Calculated properties

- Ba₃PCl₃ in Pm3̄m: DFT-PBEsol (remark: doubtful) static dielectric constant 14.0
- Sc₂InAlN₄ in Cmmm: DFT (LDA) calculated smallest direct gap 0.836 eV
- VMo₃Cu₄Al₄ in I4mm: DFT-PBEsol volume 13.7 Å³ per atom
- Pd₉AlSn₂ in P3̄m1: WC density of states within about 0.4 eV of the Fermi level 0.625 states/eV per atom
- W3Mo6MnCr2 in Imm2: DFT-HSE06 formation energy 0.39 eV per atom
- BaAuSi₃ in I4mm: DFT-PBEsol density of states within about 0.2 eV of the Fermi level 0.242 states/eV per atom, Drude plasma energy (mean over directions) 4.958 eV, Drude plasma energy (in the basal plane) 5.804 eV, Drude plasma energy (along c) 2.526 eV, resistivity times mean free path, ρλ (mean over directions) 18.55 10⁻¹⁶ Ω m², resistivity times mean free path, ρλ (in the basal plane) 13.81 10⁻¹⁶ Ω m²
- Sr₂Ga₂O₅ in C2/m: r²SCAN+D3(BJ)-ATM volume 13.4 Å³ per atom
- KCuCdS₂ in Cmme: DFT-HSE06 density 3.660 g/cm³, mean distance to the nearest neighbour 2.467 Å, lattice constant a 6.690 Å, lattice constant b 13.92 Å, lattice constant c 5.441 Å, mean distance from K to its 18 nearest neighbours 3.886 Å
- HgZn₃Se₂Te₂ in P3m1, +3% uniaxial deformation along [112̄0], cell otherwise fixed: N12 (remark: without LO-TO splitting) highest zone-center phonon 212 cm⁻¹
- RbIF₆ in R3̄: DFT-HSE06 calculated band gap 5.01 eV
- Zr₃N₄ in R3̄m, (0001)-plane biaxial strain: -0.8%: PET-OMAD-S (machine-learned potential) volume 11.9 Å³ per atom; vs observed: unstrained Zr3N4 (I-43d): volume 10.94 Å³/atom (diffraction)
- MgSnO₃ in C2/m: GW (G0W0 from r²SCAN) calculated smallest direct gap 4.565 eV
- KLi₂BiS₄ in I4̄2m: optB86b-vdW (remark: doubtful: it includes the strain energy of another functional's geometry) formation energy -0.87 eV per atom
- Ge3N4 in P31c: DFT-PBEsol lowest optical phonon at the zone centre (negative if imaginary) 111.4 cm⁻¹, mean electronic relative permittivity 5.191, long-wavelength refractive index (mean over directions) 2.279, birefringence (extraordinary less ordinary index) -0.011; vs observed: Ge3N4 (Fd-3m): refractive index 2.4 (Brillouin scattering combined with laser ultrasonics)
- A15 Mo₃Si in Pm3̄n: DFT-HSE06 density of states within about 0.2 eV of the Fermi level 0.342 states/eV per atom
- CaZn2PBr3 in Pm: GW (G0W0 from r²SCAN) calculated smallest direct gap 3.381 eV
- Nb₃Se₂Te₄ in P3m1: rVV10 volume 26.9 Å³ per atom
- CaZnOS in P63mc, +1.5% uniaxial strain along [11-20]: DFT-r2SCAN (remark: without LO-TO splitting) highest zone-center phonon 618 cm⁻¹
- Sc4As3Te in Cmmm: MACE-MPA-0 (machine-learned potential) (remark: without LO-TO splitting) highest zone-center phonon 251 cm⁻¹
- SiF₄ in I4̄3m: rVV10 (remark: without LO-TO splitting) highest zone-center phonon 923 cm⁻¹
- BaPt₃B₂ in P6/mmm: DFT-HSE06 density of states within about 0.2 eV of the Fermi level 0.304 states/eV per atom
- InAu₂Bi in Pm: HSEsol (remark: doubtful: it relaxed to a cell whose proportions differ from the given one's by over 8%) density of states within about 0.2 eV of the Fermi level 0.348 states/eV per atom, mean Fermi velocity 9.957 10⁵ m/s
- ScHf3Zr2 in P-62m: DFT-r2SCAN density of states within about 0.2 eV of the Fermi level 0.631 states/eV per atom, Drude plasma energy (mean over directions) 3.161 eV, Drude plasma energy (in the basal plane) 3.332 eV, Drude plasma energy (along c) 2.788 eV, resistivity times mean free path, ρλ (mean over directions) 20.94 10⁻¹⁶ Ω m², resistivity times mean free path, ρλ (in the basal plane) 19.61 10⁻¹⁶ Ω m²
- LaLuNb2O8 in I-4: DFT (LDA) calculated band gap 3.96 eV
- TiFe₅ in Cmmm: AM05 (remark: doubtful) magnetic moment 1.62 μB per atom
- MgPb₃S₄ in P3m1: DFT (LDA) mean electronic relative permittivity 7.484, long-wavelength refractive index (mean over directions) 2.736
- VIrGa in I4mm: r²SCAN+rVV10 volume 13.6 Å³ per atom
- Ge₂Te₂SSe in Cm: optB88-vdW density of states within about 0.4 eV of the Fermi level 0.403 states/eV per atom
- Ti₆MoWCo₄ in I4/mmm: SevenNet-0 (machine-learned potential) bulk modulus 172 GPa
- antiperovskite Sr3SnO in Pm-3m: DFT-PBEsol lowest optical phonon at the zone centre (negative if imaginary) 83.83 cm⁻¹
- Ti2C in R-3m: HSEsol density of states within about 0.2 eV of the Fermi level 0.507 states/eV per atom, mean Fermi velocity 3.818 10⁵ m/s
- Ba₂Pd₃ in Immm, with the lattice vectors of Sr₂Pd₃: DFT-HSE06 density of states within about 0.2 eV of the Fermi level 0.162 states/eV per atom